Computed values

formula, symmetry, system, theory, remark, result, expt.
A15 V3Ge, -, -, AM05, -, enthalpy of formation -0.39 eV/atom, "formation enthalpy -141.2 kJ/mol (cubic, 298 K)"
SC16 gallium arsenide, -, -, MS-PBEl, doubtful: it includes the strain energy of another functional's geometry, enthalpy of formation -0.20 eV/atom, GaAs (F-43m): formation enthalpy -0.369 eV/atom (298 K)
NbTi2AlB, P4/mmm, -, DFT (LDA), -, average DOS within approximately ±0.2 eV of the Fermi level 0.615 states/eV per atom, -
Ta8Ir, I4/mmm, -, DFT-PBEsol, -, average DOS within approximately ±0.2 eV of the Fermi level 0.858 states/eV per atom, -
cubic SnTi3, Pm-3n, -, DFT-HSE06, -, calculated E_gap 0.00 eV, -
V2BC, Amm2, -, DFT (LDA), -, average DOS within approximately ±0.2 eV of the Fermi level 0.515 states/eV per atom; mean Fermi velocity ⟨vF⟩ 3.886 10⁵ m/s, -
tetragonal CuLiAuPSe4, I-4, +1% [001] uniaxial strain, DFT-r2SCAN, -, calculated minimum vertical band gap 0.715 eV, -
tetragonal Co2AgBO4, I-42m, -, DFT-HSE06, not the ground state, atomic volume 10.4 Å³ per atom, -
RbLi2Bi, Pmmn, -, PBEsol+SOC, -, K0 15 GPa, -
orthorhombic NiFeMn2, Pmm2, at a pressure of 6 GPa, DFT-PBEsol, -, average DOS within approximately ±0.2 eV of the Fermi level 1.125 states/eV per atom; mean Fermi velocity ⟨vF⟩ 2.246 10⁵ m/s, -
Hg5SSe4, I-4, on the lattice of Cd5SSe4, HISS, -, calculated E_gap 0.27 eV, -
orthorhombic sulfuryl chloride, Fdd2, at a pressure of 4 GPa, r²SCAN+D3(BJ), -, volumetric change -18.14 %, -
orthorhombic ordered HgSe0.75S0.25, Amm2, -, DFT-HSE06, -, mixing energy relative to HgS and HgSe in the P42/mnm structure 5.789 meV per atom, -
monoclinic Ag10PtPd, C2/m, -, DFT-PBEsol, -, enthalpy of formation -0.02 eV/atom, -
tetragonal SnMgAu2Sr, I-4m2, -, DFT-r2SCAN, -, intrinsic resistivity at 300 K 25.6 μΩ-cm, -
AlB2-type TiB2, P6/mmm, -2.25% uniaxial strain along [11-20], r²SCAN+rVV10, -, atomic volume 8.4 Å³ per atom, unstrained TiB2 (P6/mmm): volume 8.59 Å³/atom (diffraction)
YVOSe2, C2/m, -, PBEsol+DMFT, -, maximum dynamically screened moment of a d shell in the paramagnetic state 2.163 Bohr magnetons; maximum short-time (τ = 0) d-shell moment 2.465 Bohr magnetons, -
trigonal Zn2Cu2Ca3P4, P-3m1, -, MN15, -, calculated minimum vertical band gap 2.759 eV, -
Pb2HgZnS4, P3m1, -, DFT (LDA), -, atomic volume 26.4 Å³ per atom, -
BaMn2P2, P-3m1, -, DFT-PBEsol, without LO-TO splitting, highest phonon wavenumber at q = 0 (without LO–TO splitting) 382 cm⁻¹, -
tetragonal Ni4Sr3BaSi4, I4mm, at a pressure of 4 GPa, DFT-HSE06, -, lowest zone-centre optic mode frequency (negative when imaginary) 79.02 cm⁻¹, -
tetragonal Cr4Ti4C3N, I4mm, -, DFT-r2SCAN, -, average DOS within approximately ±0.4 eV of the Fermi level 0.386 states/eV per atom; ω_max(Γ) of the simulation cell 678.6 cm⁻¹; mixing energy relative to TiCrN and TiCrC in the P4/nmm structure -6.157 meV per atom, -
TaVW2, Imm2, -, DFT (LDA), -, average DOS within approximately ±0.2 eV of the Fermi level 0.770 states/eV per atom; mean Fermi velocity ⟨vF⟩ 4.955 10⁵ m/s, -
tetragonal GaZnMn, P4/nmm, -, SevenNet-0 (machine-learned potential), -, enthalpy of formation -0.02 eV/atom, -